DFT-HSE06 gives neutral antisite Cr on the Zn sublattice (Cr_Zn) in Al3 Cr1 O8 Zn2 [R-3m] (supercell of 28 atoms) (remark: doubtful) a calculated widest band gap in the vicinity of the Fermi level of 1.507 eV and a calculated E_gap (HOMO-LUMO) of 1.507 eV.
DFT (LDA) gives Cr substituting for V in CaV2O6 [C2/m] (25% Cr) a calculated widest band gap in the vicinity of the Fermi level of 1.815 eV and a calculated E_gap (HOMO-LUMO) of 0.503 eV.
TM predicts that Ge at the Ti position (Ge_Ti) in ramsdellite TiO2 (site fraction 1/8) has a calculated widest band gap in the vicinity of the Fermi level of 2.725 eV and a calculated E_gap (HOMO-LUMO) of 2.725 eV. As measured, undoped TiO2 (anatase, I41/amd) has a band gap of 3.2 eV.
r2SCANh gives Fe substituting for Si in SiO2 [I-42d] (6.25% Fe) a calculated widest band gap in the vicinity of the Fermi level of 2.386 eV, a calculated E_gap (HOMO-LUMO) of 1.988 eV, a net spin magnetisation per cell of 4 μB and a maximum atom-resolved spin moment of 3.195 μB. In experiments on undoped SiO2 (hexagonal, P3121), the band gap is 8.9 eV (direct).
DFT-HSE06 predicts that C8 Si5 Ti3 [R3m] has a calculated widest band gap in the vicinity of the Fermi level of 1.569 eV and a calculated E_gap (HOMO-LUMO) of 1.569 eV.
DFT-r2SCAN predicts that a neutral In vacancy (V_In) (site 1 of 2) in I5 In4 Tl1 [Immm] (supercell of 30 atoms) has a calculated widest band gap in the vicinity of the Fermi level of 1.692 eV and a calculated E_gap (HOMO-LUMO) of 0.000 eV.
evGW0@r2SCAN predicts that Ba6 Hf1 O8 [Fm-3m] has a calculated widest band gap in the vicinity of the Fermi level of 3.563 eV and a calculated E_gap (HOMO-LUMO) of 3.563 eV.
DFT-PBEsol predicts that a neutral Co-on-Mn antisite in Ca3CoMnO6 [R-3c] (44-atom cell) has a calculated widest band gap in the vicinity of the Fermi level of 0.519 eV and a calculated E_gap (HOMO-LUMO) of 0.000 eV. In experiments on Ca3CoMnO6 (R-3c), the band gap is 1.73 eV (film, UV-visible absorption).